Simulation summary

GeO₁₆TiZr₆ [C2, #5], biaxially strained by -1.2% in the (001) plane
functional: rigid-ion Morse (force field)
volume: 11.2 Å³/atom

ordered Hf₀.₇₅Zr₀.₂₅S₂ [P-42m, #111]
functional: SevenNet-0+D3(BJ) (machine-learned potential)
volume: 19.9 Å³/atom

tetragonal WSi2 [I4/mmm]
functional: PBE
volume: 13.7 Å³/atom
measured: volume = 13.48 Å³/atom (diffraction)

AlCl₂P₂Sb [P2/m, #10]
functional: PBE
volume: 23.1 Å³/atom